Crystal	Space group	Case	Theory	Remark	ω_max(Γ) [cm-1]	lab value
CuAu-ordered GaP0.5As0.5	-	-	GGA-PBEsol	without LO-TO splitting	344	-
RuNiAl2	P4/mmm, No. 123	biaxial ε∥ = +1%, (001) plane	GGA-PBEsol	without LO-TO splitting	393	-
ordered AlP0.25As0.5Sb0.25	R3m, No. 160	-0.5% uniaxial deformation along [0001]	GFN1-xTB (tight binding)	without LO-TO splitting	417	-
lithium hexafluoroarsenate(V)	R-3, No. 148	-	GGA-PBEsol	without LO-TO splitting	665	highest zone-centre phonon = 712 cm⁻¹ (powder, infrared absorption)
Ba2ZrSnO6	P4/mmm, No. 123	-	rigid-ion Morse (force field)	without LO-TO splitting	839	-
K3NaCr2O8	P-3m1	-	GGA-PBE	without LO-TO splitting	959	highest zone-centre phonon = 943.5 cm⁻¹ (powder, 297 K, infrared absorption)
K3TaO8	I-42m	+1.5% biaxial strain in the (001) plane, other dimensions held	GGA-PBEsol	without LO-TO splitting	898	unstrained K3TaO8 (I-42m): highest zone-centre phonon = 833 cm⁻¹ (powder, room-temperature Raman)
SnCuO2	-	free-standing 2D crystal	DFT-LDA	without LO-TO splitting	611	-
ordered Mg0.5Cd0.5Te	P3m1, No. 156	-	GGA-PBE	without LO-TO splitting	235	-
ordered Hg0.5Zn0.5S	P3m1, No. 156	+1.5% uniaxial deformation along [11-20]	SevenNet-l3i5 (machine-learned potential)	without LO-TO splitting	308	-
ordered Sc0.5In0.5N	P-6m2, No. 187	-	PET-OMat-S (machine-learned potential)	without LO-TO splitting	529	-
ordered AlSb0.25As0.75	P-43m, No. 215	-	GFN1-xTB (tight binding)	without LO-TO splitting	363	-
ordered Cd0.5Zn0.5Te	P3m1, No. 156	-	PET-OMat-S (machine-learned potential)	without LO-TO splitting	164	-
Sc3In2N5	I4/mmm	-	PET-OMAD-S (machine-learned potential)	without LO-TO splitting	605	-
Cu4HfSnO8	P2/m, No. 10	-	SevenNet-l3i5 (machine-learned potential)	without LO-TO splitting	678	-
chalcopyrite CdSiAs2	I-42d	-	PBE+D3(BJ)	without LO-TO splitting	386	-
InAlBi2	P3m1	-	PBE+D3(BJ)	without LO-TO splitting	278	-
Al4TeSe2S	P3m1	-	PBE+D3(BJ)	without LO-TO splitting	461	-
GaN	P63/mmc	at 10 GPa	PET-OMAD-S (machine-learned potential)	without LO-TO splitting	673	GaN (F-43m) at ambient pressure: highest zone-centre phonon = 552 cm⁻¹
ordered Hf0.5Zr0.5SnO4	Pm, No. 6	-	PET-OMat-S (machine-learned potential)	without LO-TO splitting	895	-
ordered Mg0.5Zn0.5WO4	P2, No. 3	-	PET-OMat-S (machine-learned potential)	without LO-TO splitting	853	-
Hg2STe	P3m1	-	GGA-PBE	without LO-TO splitting	217	-
Al2AsSb	P-4m2	-	MACE-MPA-0 (machine-learned potential)	without LO-TO splitting	310	-
InScO3	C2/m	-	GGA-PBEsol	without LO-TO splitting	649	-